First-principles data

According to PET-OMat-S (machine-learned potential), trigonal In2AlP2As (P3m1, #156) has a volume of 25.4 Å³/atom. According to PET-OMat-S (machine-learned potential), TaTiSi2 (Cmmm) (-1% biaxial strain in the (001) plane) has a volume of 15.3 Å³/atom. At the LDA level, rock-salt LaN (Fm-3m) shows a volume of 18.0 Å³/atom. When LaN (Fm-3m) is measured, the volume is 18.30 Å³/atom (diffraction). According to LDA, monoclinic HfNbO4 (P21, #4) has a volume of 10.8 Å³/atom. According to MACE-MPA-0 (machine-learned potential), ZrCoH3 (Cmcm) (+1.5% biaxial strain in the (001) plane) has a volume of 8.0 Å³/atom. At the SevenNet-0 (machine-learned potential) level, orthorhombic Sr2LaTaO6 (Pmm2, #25) shows a volume of 17.9 Å³/atom. According to PET-MAD-S 1.6 (machine-learned potential), orthorhombic SeMoO6 (Cmmm, #65) has a volume of 13.2 Å³/atom. At the EAM (force field) level, tetragonal PdPt4Ni3 (P4mm, #99) shows a volume of 13.3 Å³/atom. According to MACE-MPA-0 (machine-learned potential), orthorhombic Ga3AlP2Bi2 (Amm2, #38) (remark: doubtful: it relaxed to a cell whose proportions differ from the given one's by over 8%) has a volume of 26.3 Å³/atom. According to GGA-PBEsol, orthorhombic HfZrTi2N4 (Pmm2, #25) has a volume of 10.5 Å³/atom. According to GGA-PBE, rock-salt CdO (+1.6% uniaxial strain along [110]) has a volume of 13.7 Å³/atom. As measured, unstrained CdO (Fm-3m) has a volume of 12.95 Å³/atom (diffraction). According to MACE-MPA-0+D3(BJ) (machine-learned potential), trigonal Cu2InAlO4 (P-3m1, #164) has a volume of 11.9 Å³/atom. According to LDA, vacancy-ordered double perovskite Cs2SnCl6 (+0.8% uniaxial strain along [001]) has a volume of 28.1 Å³/atom. As measured, unstrained Cs2SnCl6 (Fm-3m) has a volume of 30.78 Å³/atom (diffraction). At the SevenNet-0+D3(BJ) (machine-learned potential) level, rhombohedral ZrSiO4 (R-3m, #166) shows a volume of 22.8 Å³/atom. In experiments on ZrSiO4 (I41/amd), the volume is 10.97 Å³/atom (diffraction). At the GGA-PBEsol level, rhombohedral RuNiSi4 (R-3m, #166) shows a volume of 13.9 Å³/atom. At the LDA level, orthorhombic Pt2Ge (Pnma, #62) shows a volume of 15.1 Å³/atom. At the GGA-PBE level, GaAlSb2 (Pmn21) shows a volume of 30.0 Å³/atom. At the r²SCAN level, monoclinic Ru4PdNi3Si4 (Pm, #6) (+0.5% uniaxial strain along [010]) shows a volume of 12.4 Å³/atom. At the PET-OMat-S (machine-learned potential) level, hexagonal Cs2HfPCl (P-6m2, #187) shows a volume of 39.9 Å³/atom. At the PET-MAD-S 1.6 (machine-learned potential) level, cubic ScPb2PS6 (Fm-3m, #225) shows a volume of 21.2 Å³/atom. According to r²SCAN, tetragonal InCuO (P4322, #95) (at 1.5 GPa) has a volume of 17.6 Å³/atom. At the GGA-PBEsol level, rhombohedral ordered AlP0.5As0.5 (R3m, #160) shows a volume of 21.7 Å³/atom. At the MACE-MPA-0 (machine-learned potential) level, PtPd3Ge4 (Pm) (-2% biaxial strain in the (001) plane) shows a volume of 16.3 Å³/atom. At the EAM (force field) level, CuZr (Pm-3m) (-3% biaxial strain in the (111) plane) shows a volume of 16.1 Å³/atom.